Calculated properties

PBE run on WPtGe (tungsten platinum germanide) (P-62m) finished: formation enthalpy = 0.11 eV atom⁻¹
PET-OMat-S (machine-learned potential) run on IrPdSi₂ (iridium palladium silicide) (Pmm2) finished: formation enthalpy = -0.50 eV atom⁻¹
r²SCAN run on Ti₄V₃N₇ (titanium vanadium nitride) (C2/m), +2% uniaxial strain along [100] finished: longest N bond length in the first coordination shell = 2.191 angstrom, mean transverse strain ε_trans = -0.544 %
SevenNet-l3i5 (machine-learned potential) run on BiLi₂SbTe₄ (Pmma) finished: lowest Γ-point phonon frequency excluding acoustic modes (imaginary reported as negative) = -116.3 cm^-1
r²SCAN run on HfSiC₂ (P3m1) finished: DOS near EF (about ±0.4 eV) = 0.334 states/eV per atom
r²SCAN run on CdCuO₂ (cadmium copper oxide) (P4/mmm), on the lattice of CaCuO2 finished: calculated energy band gap = 0.00 eV
PBEsol run on SiGe (Imm2) finished: atomic volume = 21.5 Å³ per atom
PET-OMat-S (machine-learned potential) run on manganese telluride (F-43m), at 3 GPa finished: atomic volume = 29.7 Å³ per atom [experiment: MnTe (P63/mmc) at ambient pressure: volume = 25.08 Å³/atom (diffraction)]
HSE06@PBE run on InGaAl₂N₄ (indium gallium aluminum nitride) (Pm), +4.5% shear strain between [001] and [010] finished: calculated energy band gap = 2.70 eV
rev-vdW-DF2 run on GeBiSbS₄ (R3m), +1% biaxial strain in the (0001) plane finished: atomic volume = 24.0 Å³ per atom
PBE run on ScAlN₂ (scandium aluminum nitride) (R-3m) (remark: without LO-TO splitting) finished: highest-frequency Γ mode without LO–TO splitting = 668 cm^-1
optB88-vdW run on HfTi₄V₂N₇ (hafnium titanium vanadium nitride) (R3m) finished: DOS near EF (about ±0.4 eV) = 0.539 states/eV per atom
PET-MAD-S 1.6 (machine-learned potential) run on AuHgH3 (Pm-3m) finished: lowest Γ-point phonon frequency excluding acoustic modes (imaginary reported as negative) = -243.8 cm^-1
MS2 run on SnSi (tin silicide) (F-43m), -4.5% biaxial strain in the (111) plane, other dimensions held finished: calculated energy band gap = 0.46 eV
LDA run on SnZnS2 (R-3m), +2% uniaxial strain along [0001] finished: atomic volume = 23.5 Å³ per atom
PBE run on Sc2InN3 (I4/mmm) finished: G_VRH = 122.3 GPa, polycrystalline Young's modulus (Hill) = 300.2 GPa, second-order elastic constant C11 = 372.9 GPa, second-order elastic constant C12 = 69.44 GPa, second-order elastic constant C13 = 116.7 GPa
PBEsol run on tungsten diphosphide (Cmc2₁), +1.2% shear strain between [010] and [001] finished: average nearest-neighbor distance = 2.268 angstrom, shortest W–neighbor distance in the first coordination shell = 2.470 angstrom, longest W bond length in the first coordination shell = 2.493 angstrom
HSE06@PBE run on InAlN₂ (indium aluminum nitride) (Cm), +1.6% biaxial strain in the (001) plane, other dimensions held finished: calculated energy band gap = 2.11 eV [experiment: Al0.5In0.5N (alloy, wurtzite, P63mc): optical gap = 2.56 eV (film, sputtered on sapphire, degenerate n-type 10^20-10^21 cm-3, Burstein-Moss shifted)]
PBEsol run on Sc₂In₂GaN₅ (scandium indium gallium nitride) (R3m) (remark: without LO-TO splitting) finished: highest-frequency Γ mode without LO–TO splitting = 626 cm^-1
revPBE run on MnCo₃ intermetallic (P4/mmm), +2% biaxial strain in the (001) plane finished: atomic volume = 12.1 Å³ per atom
PET-OMAD-S (machine-learned potential) run on RhCo3Ni4Al8 (P4/mmm), -1.2% uniaxial strain along [001] finished: E_strain = 0.257 meV/atom, σ (uniaxial, tension positive) = -0.547 GPa
PBEsol run on CaZnPt₂F₁₂ (calcium zinc platinum fluoride) (P-1) (remark: doubtful) finished: me* = 4.53 mₑ
LDA run on Al₃P₂As (Cm) (remark: doubtful: it includes the strain energy of another functional's geometry) finished: relative energy vs. Imm2 ordering = 1.752 meV/atom
PBEsol run on Sc₃CdC (scandium cadmium carbide) (Pm-3m) finished: DOS near EF (about ±0.2 eV) = 1.289 states/eV per atom
r²SCAN run on Pb₂NbTiO₆ (lead niobium titanium oxide) (P4/mmm) finished: formation enthalpy = -2.37 eV atom⁻¹
PBEsol run on hcp scandium finished: ρ0λ along c = 5.060 10⁻¹⁶ Ω m²
PBEsol run on NbMo (Pm-3m) finished: bulk elastic modulus = 233 GPa
r²SCAN run on GeSn₇ (P-43m), -0.8% uniaxial strain along [110] finished: DOS near EF (about ±0.2 eV) = 0.055 states/eV per atom, E_strain = 0.530 meV/atom, σ (uniaxial, tension positive) = -0.572 GPa
MACE-MPA-0 (machine-learned potential) run on MnNiAl₂ intermetallic (P4/mmm) finished: atomic volume = 12.6 Å³ per atom
PBE0@PBE run on LaLuAl₂O₆ (lanthanum lutetium aluminum oxide) (P4/mmm) finished: calculated energy band gap = 5.59 eV
PBE run on RhCo intermetallic (P-6m2) finished: second-order elastic constant C13 = 121.5 GPa, second-order elastic constant C33 = 406.4 GPa, second-order elastic constant C44 = 92.89 GPa, largest atomic spin magnetic moment = 1.914 μB, VRH Poisson's ratio = 0.281, longitudinal wave velocity of the polycrystalline aggregate = 5.908 km s⁻¹
PBE run on PbCdSTe (R3m) finished: me* = 0.19 mₑ